r2SCAN run on Ta5N6 in P63/mcm, (11-22) surface finished: electron work function = 4.1 eV
r2SCAN+D4 run on Ga2Se3 in P21/m finished: formation enthalpy = -0.7 eV atom⁻¹ [expt.: Ga2Se3 (phase not stated): formation enthalpy = -406 kJ/mol]
r2SCAN run on Al₁₆Pd₇Ti₆ in Fm3̄m finished: volume per atom = 15 Å³ per atom
r2SCAN+rVV10 run on AlSc₃C₃ in Pmma, face: (1 0 1) finished: surface energy γ of the (101) face with its energetically favored termination = 1.43 J m-2, work function of the most stable (101) termination = 3.74 eV
r2SCAN run on magnesium fluoride (MgF₂) in Pa3̄, (111) facet finished: VBM depth below vacuum = 9.4 eV
the study of doping limits (r2SCAN, against HSE06's band edges) run on Zn2ScSbO6 in R3 finished: upper limit of the Fermi level under n-type doping, measured down from the CBM = 1.11 eV, p-type pinning energy relative to the VBM = 2.04 eV, lower of the n-type and p-type doping limits = 1.11 eV
r2SCAN+rVV10 run on chalcopyrite MgGeSb₂, (100) facet (remark: may be polar) finished: surface formation energy = 0.8 J m-2
r2SCAN, harmonic run on InBiSrBaO₆ in F4̄3m finished: softest optical mode frequency at the Γ point (r2SCAN, negative for an unstable mode) = -168 cm^-1, highest optical phonon frequency at the Gamma point calculated with r2SCAN without LO/TO splitting = 730 cm^-1, minimum r2SCAN phonon frequency at cell-doubling zone-boundary points (negative if imaginary) = -155 cm^-1, r2SCAN most negative phonon frequency (0 if no imaginary modes) = -168 cm^-1, maximum phonon frequency (r2SCAN) = 739 cm^-1
RPBE run on MoMgSc in P4/nmm, (001) facet finished: DFT-RPBE adsorption energy E_ads of O = -1.83 eV
r2SCAN run on GaNi₄Fe₃ in I4/mmm finished: transport spin polarisation Pt (negative for minority spin) = 55 %, minimum plasma frequency over all directions = 4.70 eV, maximum plasma frequency over all directions = 4.82 eV, bulk resistivity times mean free path, ρ0λ = 12.3 10⁻¹⁶ Ω m², ρλ along the best axis = 12.1 10⁻¹⁶ Ω m², ρλ figure of merit along the least favorable axis = 12.4 10⁻¹⁶ Ω m²
HSE06 run on BaBeS2 in I-42d finished: computed energy gap = 3.1 eV
r2SCAN+rVV10 run on zincblende indium arsenide in F4̄3m finished: shear modulus μ = 29 GPa, Young's modulus (Y) = 74 GPa [expt.: shear modulus = 29.5 GPa (isotropic average of measured elastic constants), Young's modulus = 74 GPa]
r2SCAN run on Li2Au4In3 in C2/m, (001) surface finished: surface formation energy = 0.6 J m-2
HSE06 run on AlCd₂CuTe₄ in I4̄2m finished: computed smallest direct gap = 1.79 eV, computed band gap with SOC = 1.52 eV
r2SCAN run on VCr₂Li₃O₆ in C2/m finished: formation energy of a surface O vacancy = 5.26 eV
r2SCAN run on Fe₃Zr in P3m1 finished: mean surface energy of the equilibrium morphology = 2.37 J m-2, largest {hkl} Wulff area fraction = 27 %, flatness of the equilibrium crystal habit = 1, crystal elongation from the Wulff construction = 1, sphericity (Wulff construction) = 0.98, formation energy at a particle size of 5 nm = 0.122 eV atom⁻¹